First-principles data

Crystal, Symmetry, Method, Result, expt.
MgHf2Cu2, P4/mbm, r2SCAN meta-GGA, interband ε2 at 3 eV 11; interband ε2 at 5 eV 6.2, -
Ho1 Li3 Nd2 S6, "C2/m, monoclinic", r2SCAN meta-GGA, electron band mass 0.49 m₀, -
Ge5 La4 Si2, "P2/m, monoclinic", r2SCAN meta-GGA, "L* 76; CIELAB red-green coordinate a* 3; CIELAB b* (+ yellow, − blue) 4; colour coordinate C* (CIELAB) 5", -
Au1 Cu2 Zr2, "P4/mbm, tetragonal", r2SCAN meta-GGA, ρλ along the worst axis 22.5 ×10⁻¹⁶ Ω m², -
Cl6 Pa1 Rb2, "P-3m1, trigonal", r²SCAN+rVV10, magnetization 0.043 T, -
Y2SbSe, Pmmn, r²SCAN+rVV10, shear modulus of elasticity 44.4 GPa; modulus of elasticity 111 GPa; Poisson's ratio 0.25; ρ 5.91 g/cm3; hydrostatic bulk modulus 74.0 GPa; universal anisotropic index 1.4, -
cubic CoSe2, "Pa-3, cubic", r2SCAN meta-GGA, K/G 1.66; longitudinal elastic wave velocity (vl) 4.86 km s⁻¹; shear wave velocity 2.81 km s⁻¹; average speed of sound 3.12 km s⁻¹; Debye temperature 361 K; minimum lattice thermal conductivity 0.88 W/(m·K), "Debye temperature = 345 K (calorimetric, low-temperature specific heat)"
CeNi2P2, I4/mmm, r2SCAN meta-GGA, magnetic moment 0.0 μ_B/atom, -
Au1 Ca2 Sn1, "Amm2, orthorhombic", r2SCAN meta-GGA, real permittivity ε′ at 633 nm 0.69; ε2 at 633 nm 16, -
Cl7 Na1 Sr3, "Cmcm, orthorhombic", r²SCAN+rVV10, energy offset between the first and second valence bands 0.00 eV, -
Cu1 La3 Ru1, "C2/m, monoclinic", r2SCAN meta-GGA, plasma frequency ωp 2.27 eV; rms band velocity at the Fermi level 2.87 ×10⁵ m/s; interconnect figure of merit ρλ 29.8 ×10⁻¹⁶ Ω m²; minimum plasma frequency 2.05 eV; highest plasma frequency ωp in any direction 2.50 eV; best-axis ρλ 24.4 ×10⁻¹⁶ Ω m², -
As1 Hg1 Pd5, "P4/mmm, tetragonal", r2SCAN meta-GGA, Pd 4d PDOS at EF (states/eV/Pd atom) 0.25; Hg 5d PDOS at EF (states/eV/Hg atom) 0.048; As 4s PDOS at EF (states/eV/As atom) 0.048; As 4p PDOS at EF (states/eV/As atom) 0.46, -